DFT results

rock-salt SiC (Fm-3m) / GGA-PBE (remark: doubtful: it includes the strain energy of another functional's geometry) / formation energy: 0.48 eV per atom; vs experiment: SiC (β, cubic, F-43m): formation enthalpy = -65.3 kJ/mol, or -0.338 eV/atom (298 K)
MoSSe, freestanding sheet, fixed GeSSe cell / PW91 / lowest optical phonon at the zone centre (negative if imaginary): 44.01 cm⁻¹
tetragonal Li3La (#123) / PBE+D3(BJ) / density of states within about 0.2 eV of the Fermi level: 1.589 states/eV per atom / mean Fermi velocity: 1.822 10⁵ m/s
PtCoGeSi (Pmn21) / MACE-MPA-0 (machine-learned potential) / lowest optical phonon at the zone centre (negative if imaginary): 65.65 cm⁻¹
cubic Sr4P3 (#220) / GGA-PBE / formation energy: -1.03 eV per atom
Pu2C3-type Y2C3, (001) biaxial strain, ε = +2.25% / GGA-PBEsol / density of states within about 0.4 eV of the Fermi level: 0.363 states/eV per atom / energy relative to the unstrained cell: 11.37 meV/atom / mean in-plane stress, positive in tension: 6.117 GPa
trigonal In2GaAl3Sb6 (#156) / PET-OMat-S (machine-learned potential) / volume: 32.3 Å³ per atom
B3 AlAs, (001) biaxial strain, ε = -1% / GLLB-SC / calculated band gap: 2.47 eV; vs experiment: unstrained AlAs (zinc blende, F-43m): band gap = 2.1 eV (photoresponse of surface barrier contact)
h-BN (#194) / LDA / electron effective mass: 0.51 electron masses
cubic BaTiO3 (#221), fixed PbTiO3 cell / GW (G0W0@PBE) / calculated band gap: 3.23 eV; vs experiment: unstrained BaTiO3 (Pm-3m): band gap = 3.41 eV (thermal gap from high-temperature equilibrium conductivity (above 600 C), conductivity minimum vs PO2)
hexagonal NbCu5 (#182) / r²SCAN / volume: 12.7 Å³ per atom
rhombohedral In2Ga2AlP5 (#160), (0001) biaxial strain, ε = -2.4% / r2SCAN+rVV10 / electron effective mass: 0.36 electron masses